compound; space group; functional; formation energy per atom [eV/atom]; measured
thorium rhodium phosphide (ThRhP); P6₃/mmc; DFT-r2SCAN; -1.45; -
LiNiO2; P21/c; DFT-r2SCAN; -1.55; LiNiO2 (R-3m): formation enthalpy -593.2 kJ/mol (powder, 298 K, high-temperature oxide melt drop solution calorimetry)
Zr₄IrCu intermetallic; I422; DFT-r2SCAN; -0.43; -
I₄SW; I4; r2SCAN+rVV10; -0.18; -
Bi₂Cl₃LaO₃; P2₁/m; r2SCAN+D4; -2.18; -
magnesium rhodium arsenide (Mg₂RhAs); F4̄3m; DFT-PBEsol; -0.28; -
Li5Pt4Bi4; P-43m; r2SCAN+rVV10; -0.47; -
AuClTe₂; Cmcm; r2SCAN+rVV10; -0.35; -
Ba₄ORbSb₃; I4/mcm; r2SCAN+rVV10; -1.57; -
B₂Nb₃O₁₂Rb₃; P31m; DFT-r2SCAN; -2.73; -
titanium tantalum sulfide (Ti₂TaS₃); P6̄m2; DFT-r2SCAN; -1.36; -
CsH₄LiN₂; P6₂22; r2SCAN+rVV10; -0.54; -
BaAlSiH; P3m1; r2SCAN+rVV10; -0.56; -
barium hexafluorostannate (BaSnF₆); R3̄; DFT-r2SCAN; -3.37; -
PdGaAl; Pnma; DFT-r2SCAN; -0.54; -
manganese niobium germanide (Mn₂NbGe); I4/mmm; DFT-r2SCAN; -0.15; -
Rb2Li4Zn2Te7; P2/m; r2SCAN+rVV10; -0.86; -
Na2ScH4; R-3m; r2SCAN+rVV10; -0.36; -
AcAl2Si2; P-3m1; DFT-r2SCAN; -0.41; -
AgAuH₂S₂; P2/c; r2SCAN+D4; -0.11; -
thallium monoselenide (TlSe); Fm3̄m; DFT-r2SCAN; -0.33; TlSe (I4/mcm): formation enthalpy -14.65 kcal/mol, or -0.3176 eV/atom (298 K)
GaLiN₄Si₂; Pc; DFT-r2SCAN; -1.15; -
aluminum niobium oxide (AlNbO₃); P6̄m2; DFT-r2SCAN; -2.95; -
cadmium cyanamide (CdCN₂); R3̄m; DFT-r2SCAN; -0.02; -
sodium lanthanum zinc iodide (NaLa₃Zn₄I₂); R3̄m; DFT-r2SCAN; -0.80; -
calcium copper antimonide (CaCuSb); P6₃/mmc; r2SCAN+rVV10; -0.79; -
magnesium indium telluride (MgIn₂Te); I4/mmm; DFT-PBEsol; -0.20; -
GeHgSe₄Sr; Ama2; r2SCAN+rVV10; -0.91; -
lithium zinc oxide (Li₆ZnO₄); P4₂/nmc; r2SCAN+rVV10; -1.96; -
La₅LuIn₂ intermetallic; Pmmm; DFT-r2SCAN; -0.36; -
FO₅Ti₂Y; P2₁/m; DFT-r2SCAN; -3.62; -
AgAsMoO₆; Pbca; DFT-r2SCAN; -1.43; -